First-principles data

Ca2ScBiO6 (space group #14) | DFT-HSE06 | average volume per atom: 12.8 Å³/atom
LaMo6Se8 (space group R-3), P substituting for Se (4-fold site), 1 in 16 | BEEF-vdW | electronic density of states near the Fermi level (within about 0.4 eV): 0.385 states/eV per atom
In5Ga2P3Sb4 (space group #8), In_i^0, pure-element reservoirs, 42-atom supercell | DFT-PBEsol | defect formation enthalpy ΔHf: 0.87 eV
lead metastannate (PbSnO3) (space group #148), (11-20) face, 10.9 Å thick film | DFT-r2SCAN | ionization potential: 6.47 eV
Ba3Sr3Mg3ZnHg2N3 (space group #47) | DFT-r2SCAN | calculated energy gap: 0.00 eV
AgAuCuSn(11-20) slab (space group #156), 6.3 Å thick film | r2SCAN+D3(BJ) (remark: doubtful: it includes the strain energy of another functional's geometry) | surface formation energy: 1.05 J/m²
Pb3Zr2TiO9 (space group #38), V_Zr^0, simulation box of 30 atoms | DFT-HSE06 | calculated largest gap near EF: 2.184 eV | calculated energy gap between occupied and unoccupied states: 2.184 eV
SrScPt2In (space group #119), C_i^0, pure-element reservoirs, 25-atom supercell | PET-OMAD-S (machine-learned potential) | defect formation enthalpy ΔHf: 2.04 eV
molybdenum oxytetrachloride (MoOCl4) (space group #79), vanadium atom occupying a Mo lattice site, on 1 of 4 sublattice sites | r2SCAN+rVV10 | M_tot per cell: 1 μ_B | maximum local spin moment: 0.424 μ_B
Zr6Bi2As (space group #157), Hf_Zr (11-fold site), on 1 of 18 sublattice sites | r2SCAN+SOC | electronic density of states near the Fermi level (within about 0.4 eV): 0.756 states/eV per atom
AuAg4Sn, (010)-oriented film, ≈9-Å-thick layer with the outermost Sn substituted by Ga, indices in the ordered crystal's lattice basis | PBEsol+D3 | calculated energy gap: 0.00 eV
V4AgS8(001) slab (space group #119), 4.8 Å thick film | r2SCAN+D3(BJ) | work function: 5.59 eV
LaGe2TaO8 (space group I-4) | DD-RSH-CAM | calculated largest gap near EF: 6.060 eV | calculated energy gap between occupied and unoccupied states: 6.060 eV
Y3Sc5N8 (space group #12), As_N (site 1 of 4), on 1 of 16 sublattice sites | r2SCAN+D3(BJ)+SOC | substitution energy E_sub: 4.01 eV
Ta5Mn4Fe(101) slab (space group #123), 8.9 Å thick film | DFT-r2SCAN | net magnetization: 0.60 μB per atom
orthorhombic calcium metagermanate perovskite, H_O (5-fold site), doped with 4.17% hydrogen | DFT-HSE06 | calculated largest gap near EF: 3.716 eV | calculated energy gap between occupied and unoccupied states: 0.000 eV
Ir2Co5 (space group R-3m), Rh substituting for Co (site 2 of 3), 20% Rh | PBEsol+DMFT | long-time d-shell moment in the paramagnet (maximum over sites): 0.697 μ_B | largest instantaneous d-shell moment m_inst: 1.624 μ_B
MgPt4Pd4 (space group I4/mmm), (100) surface, 8.3 Å film | DFT-r2SCAN | average nearest-neighbour interatomic distance: 2.722 Å | distance between the top and bottom atomic planes of the slab: 6.976 Å | shortest interatomic distance d_min: 2.695 Å
HfNb2WC3 (space group R3m), Mo substituting for Nb (3-fold site), 1 in 14 | DFT-PBEsol | substitution energy E_sub: 0.34 eV
CrB-type manganese monoboride | PBEsol+SOC | net magnetization: 0.87 μB per atom; vs experiment: saturation moment per atom = 0.77 μB (10 K, vibrating-sample magnetometry)
Ba2UCuO6 (space group I4/m), H substituting for O (4-fold site), 1 in 18 | DFT-PBEsol | M_tot per cell: 2 μ_B | maximum local spin moment: 0.469 μ_B
SrAu2SnSe4(010) slab (space group #23), 15.8 Å thick film | DFT-r2SCAN | average nearest-neighbour interatomic distance: 2.545 Å | distance between the top and bottom atomic planes of the slab: 14.99 Å | shortest interatomic distance d_min: 2.437 Å
Pb2CdSe2Te (space group #71) | r2SCAN+rVV10+SOC (remark: doubtful: it includes the strain energy of another functional's geometry) | ΔHf: -0.50 eV per atom
ZnIn2Se2S2 (space group Cmm2) | DFT-PBEsol | compression modulus: 41 GPa
D022 VPt3, Si_V, on 1 of 8 sublattice sites | DFT-HSE06 | electronic density of states near the Fermi level (within about 0.4 eV): 0.572 states/eV per atom | spin polarization near the Fermi level: 34.56 % | M_tot per cell: 8.357 μ_B | maximum local spin moment: 1.942 μ_B
In2AlP3 (space group C2), Sn substituting for In (site 2 of 3), 1 in 16 | DFT-r2SCAN | unit-cell parameter a: 5.769 Å | unit cell dimension b: 17.25 Å | unit-cell parameter c: 5.783 Å | average distance from the dopant site to its 4 nearest neighbors: 2.550 Å | relative change in volume per atom: 0.544 %
Cd3PbTa4O14 (space group #166) | MACE-MPA-0+D3(BJ) (machine-learned potential) | compression modulus: 165 GPa
Ta2V2C3 (space group C2/m), (001) surface, 14.9 Å film | DFT-PBEsol | work function: 3.84 eV
Mg5Ta4 (space group I4/mmm) | DFT-r2SCAN | electronic density of states near the Fermi level (within about 0.4 eV): 0.529 states/eV per atom | VRH shear modulus G: 53.72 GPa | E_Hill: 132.4 GPa | elastic tensor component C11: 112.7 GPa | elastic tensor component C12: 62.06 GPa | elastic tensor component C13: 64.13 GPa
Ni2PTe2 (space group #194), Pt_Ni, on 1 of 12 sublattice sites | DFT (LDA) (remark: doubtful: it includes the strain energy of another functional's geometry) | substitution energy E_sub: 0.10 eV
In3Bi3S8 (space group #166) | WC | electronic density of states near the Fermi level (within about 0.4 eV): 0.230 states/eV per atom
BaLa5S8 (space group I-4), neutral Ba-on-La antisite (site 1 of 2), 28-atom cell | r2SCAN+D4 | electronic density of states near the Fermi level (within about 0.4 eV): 0.542 states/eV per atom